Simulation summary

With LAK, we obtain for tetragonal AgIn2 (P4/mmm, tetragonal) a cell volume per atom of 25.5 Å³ per atom. As measured, AgIn2 (I4/mcm) has a volume of 22.17 Å³/atom (diffraction).
Calculations on wurtzite AlP (at 1 GPa) with PET-MAD-S 1.6 (machine-learned potential) yield a cell volume per atom of 20.3 Å³ per atom.
With HSE06+D3(BJ), we obtain for Hf2S3Se (C2/m) a cell volume per atom of 22.4 Å³ per atom.
With PBEsol+U, we obtain for tetragonal Ca2SnO4 (I4/mmm, tetragonal) a cell volume per atom of 13.7 Å³ per atom. Experiment gives Ca2SnO4 (Pbam) a volume of 13.02 Å³/atom (diffraction).
Calculations on triclinic CsMgBeF5 (P1, triclinic) with PET-MAD-S 1.6 (machine-learned potential) yield a cell volume per atom of 18.0 Å³ per atom.
With GGA-PBEsol, we obtain for L21 HfPd2Sn a cell volume per atom of 17.3 Å³ per atom.
Calculations on trigonal Ta4NbWC3 (P3m1, trigonal) with r2SCAN+SOC yield a cell volume per atom of 13.6 Å³ per atom.
With TPSS, we obtain for tetragonal FrNaHgS2 (I-4m2, tetragonal) a cell volume per atom of 29.5 Å³ per atom.
With GGA-PBEsol, we obtain for stannite Cu2CdSiTe4 (I-42m, tetragonal) a cell volume per atom of 27.3 Å³ per atom.
With HSE06 hybrid DFT, we obtain for cubic Hf4C (Pm-3m, cubic) a cell volume per atom of 19.1 Å³ per atom.
Calculations on tetragonal CaAuAl (P4/nmm, tetragonal) with AM05 yield a cell volume per atom of 21.6 Å³ per atom.
Calculations on hexagonal Ag4Pt2GaGe (P-6m2, hexagonal) with GGA-PBEsol yield a cell volume per atom of 17.1 Å³ per atom.
With revPBE0, we obtain for monoclinic Cd4Zn2SeS3Te2 (C2, monoclinic) (-4.5% biaxial strain in the (001) plane) a cell volume per atom of 26.4 Å³ per atom.
Calculations on half-Heusler TiIrSb with GGA-PBEsol yield a cell volume per atom of 19.0 Å³ per atom.
With DFT-LDA, we obtain for CdTe (P63/mmc) a cell volume per atom of 27.0 Å³ per atom. Experimentally, CdTe (F-43m) has a volume of 34.01 Å³/atom (diffraction).
With optB88-vdW, we obtain for orthorhombic Ca2AlSi3 (Imm2, orthorhombic) a cell volume per atom of 21.2 Å³ per atom.
With PET-MAD-S 1.6 (machine-learned potential), we obtain for Cs2Li3I5 (C2/m) (at 4 GPa) a cell volume per atom of 31.9 Å³ per atom.
Calculations on MgZnO2 (Pmmn) (at 4 GPa) with PET-OMat-S (machine-learned potential) yield a cell volume per atom of 9.7 Å³ per atom.
Calculations on tetragonal GeSi4 (I-4m2, tetragonal) (at 1.5 GPa) with GGA-PBEsol yield a cell volume per atom of 20.2 Å³ per atom.
Calculations on cubic Cu2O (Pn-3m, cubic) (+3% biaxial strain in the (110) plane) with GGA-PBEsol yield a cell volume per atom of 12.6 Å³ per atom. Measurements on unstrained Cu2O (Pn-3m) find a volume of 12.97 Å³/atom (diffraction).
Calculations on Ag2ZnO2 (Ibam) with SevenNet-0 (machine-learned potential) yield a cell volume per atom of 19.0 Å³ per atom.
Calculations on cubic Mg3CdS4 (P-43m, cubic) (-0.75% uniaxial strain along [001]) with r2SCAN meta-GGA yield a cell volume per atom of 23.2 Å³ per atom.
Calculations on rhombohedral Cd2Mg2SeTe3 (R3m, rhombohedral) with MS1 yield a cell volume per atom of 32.8 Å³ per atom.
With GGA-PBEsol, we obtain for tetragonal AgAlSiS4 (I-4, tetragonal) a cell volume per atom of 21.4 Å³ per atom.